First-principles data

Task: estimate the WC result for Ni3W4 in P1, #1.
Answer: D(E) averaged from about 0.4 eV below to about 0.4 eV above E_F 0.905 states/eV per atom

Task: estimate the PBEsol result for MgPd5Al4 in P4/mmm.
Answer: D(E) averaged from about 0.2 eV below to about 0.2 eV above E_F 0.354 states/eV per atom

Q: What does r2SCAN give for Tl substituting for Cd in Cu2CdSiSe4 in Pmn21 (1 in 4)?
A: The a-axis length is 8.142 angstrom, the b lattice parameter is 6.793 angstrom, the length of lattice vector c is 6.590 angstrom, the ⟨d⟩ from the doped site to its 4 NNs is 2.899 angstrom and the lattice volume change on a per-atom basis is 1.642 %.

Q: What does r2SCAN give for NiRh2Ta in I4/mmm, #139?
A: The D(E) averaged from about 0.2 eV below to about 0.2 eV above E_F is 0.998 states/eV per atom and the average Fermi velocity is 3.137 10⁵ m/s.

Q: What does HSE06 give for the (11-20) face of SrLi4As2 in R-3m, #166 (8.7 Å film)?
A: The calculated E_g is 1.7 eV.

Task: estimate the LDA result for the (100) face of SnSc2O2 in I4/mmm, #139 (5.3 Å film).
Answer: D(E) averaged from about 0.2 eV below to about 0.2 eV above E_F 0.400 states/eV per atom

Q: What does LDA give for the (110) surface of RhPt4 in I4/m (8.7 Å film)?
A: The E_vac − E_F is 5.6 eV.

Task: estimate the PET-OMat-S (machine-learned potential) result for tolovkite (IrSbS).
Answer: volume 19 Å³ per atom
As measured, IrSbS (Pca21) has a volume of 18.23 Å³/atom (diffraction).

Q: What does r²SCAN+rVV10 give for a neutral vacancy on the Fe sublattice (V_Fe) in Ni9Fe2Ta in P4/mmm, #123 (48-atom cell, from the pure elements)?
A: The E_f is 1.8 eV.

Q: What does rev-vdW-DF2 give for a neutral S vacancy (site 6 of 6) in Cd7ZnS6Se2 in P3m1 (48-atom cell, from the pure elements) (remark: doubtful: it includes the strain energy of another functional's geometry)?
A: The E_f is 2.5 eV.

Task: estimate the rev-vdW-DF2 result for a neutral vacancy on the Te sublattice (V_Te) (site 5 of 5) in a sheet of Sb4STe5 (20-atom cell, from the pure elements) (remark: doubtful: it includes the strain energy of another functional's geometry).
Answer: E_f 1.2 eV

Q: What does PBEsol give for TiV2O5 in Cmcm, #63?
A: The bulk modulus B is 167 GPa.

Q: What does r2SCAN give for a (100) film of BaTiNiAs2 (about 12 Å thick)?
A: The net spin moment is 0.1 Bohr magnetons per atom.

Q: What does PBEsol give for Sc substituting for Zr in ZrTiZnGa in I-4m2 (1 in 8)?
A: The D(E) averaged from about 0.4 eV below to about 0.4 eV above E_F is 0.779 states/eV per atom.

Task: estimate the HSE06 result for the (100) surface of LaO2 in Immm (11.1 Å film).
Answer: mean nearest-neighbor separation 1.993 angstrom, vertical distance between the film's topmost and bottommost nuclei 9.434 angstrom and shortest nearest-neighbor distance 1.470 angstrom

Q: What does r²SCAN+SOC give for the (101) face of Pd5Rh in P4/mmm, #123 (5.3 Å film)?
A: The D(E) averaged from about 0.2 eV below to about 0.2 eV above E_F is 1.922 states/eV per atom.

Q: What does r²SCAN+D3(BJ) give for PbLa2I2 in P-3m1, #164?
A: The harmonic mean of the directional hole effective masses is 0.713 m0.

Task: estimate the HSE06 result for La3NOS2 in C2/m.
Answer: calculated min. direct gap 2.954 eV

Task: estimate the r2SCAN result for a neutral Zr antisite on the Ti site (Zr_Ti) (site 2 of 3) in Ti3Zr5N8 in P2/m, #10 (32-atom cell, from the pure elements).
Answer: E_f 0.0 eV

Task: estimate the HSE06 result for B substituting for O (B_O) (3-fold site) in AuPt2CaO6 in C2/m, #12 (1 in 18) (remark: doubtful: it includes the strain energy of another functional's geometry).
Answer: substitutional energy 0.6 eV

Task: estimate the PBEsol result for the (110) face of SnCd4Se5 in I4/mmm, #139 (11.4 Å film).
Answer: D(E) averaged from about 0.2 eV below to about 0.2 eV above E_F 0.171 states/eV per atom

Task: estimate the r²SCAN+SOC result for Sb substituting for Bi (Sb_Bi) in La4GeBiTe2 in P2/m, #10 (1 in 4).
Answer: D(E) averaged from about 0.4 eV below to about 0.4 eV above E_F 0.337 states/eV per atom

Q: What does LDA give for Se substituting for O (Se_O) (site 2 of 3) in germania in Ama2, #40 (1 in 24)?
A: The calculated max. energy gap near E_F is 2.255 eV and the calculated E_LUMO − E_HOMO is 2.255 eV.
Experiment gives undoped GeO2 (rutile, P42/mnm) a band gap of 4.68 eV (10 K, optical absorption).

Q: What does r²SCAN+D3(BJ) give for an ultrathin sheet of PtSnTiS6 in R3, #146 (2 layers)?
A: The mean nearest-neighbor separation is 2.409 angstrom, the height difference Δz between the highest and lowest atoms is 8.558 angstrom and the mean interlayer spacing ⟨d⟩ is 5.780 angstrom.

Task: estimate the PET-OMat-S (machine-learned potential) result for the (100) face of zircon-type praseodymium chromate(V) (10.8 Å film).
Answer: surface formation energy 0.4 J/m²

Task: estimate the SOGGA result for the (111) face of Ga2Sc6N in Fm-3m, #225 (10.0 Å film).
Answer: D(E) averaged from about 0.2 eV below to about 0.2 eV above E_F 1.137 states/eV per atom

Q: What does PET-OMat-S (machine-learned potential) give for Ga12Mg in Im-3, #204?
A: The volume is 19 Å³ per atom.

Q: What does N12 give for Cr4V3 in R-3, #148?
A: The D(E) averaged from about 0.4 eV below to about 0.4 eV above E_F is 0.906 states/eV per atom.

Task: estimate the r²SCAN+rVV10+SOC result for the (110) surface of Sn2GeSi in I-42d (4.3 Å film, hydrogen-capped).
Answer: EA 3.1 eV

Task: estimate the PBEsol result for Bi2Ru6Ti4SbAs in Cm, #8.
Answer: volume 17 Å³ per atom

Q: What does r2SCAN give for C substituting for Ge (C_Ge) (next to 3 Si and 1 Sn) in SnGe2Si5 in Pm, #6 (1 in 8)?
A: The a-axis length is 6.823 angstrom, the b lattice parameter is 3.922 angstrom, the length of lattice vector c is 6.820 angstrom, the ⟨d⟩ from the doped site to its 4 NNs is 2.072 angstrom and the lattice volume change on a per-atom basis is -3.947 %.

Task: estimate the HSE06 result for the (11-20) face of HgCd2SSe2 in P3m1, #156 (4.3 Å film).
Answer: calculated min. direct gap 2.506 eV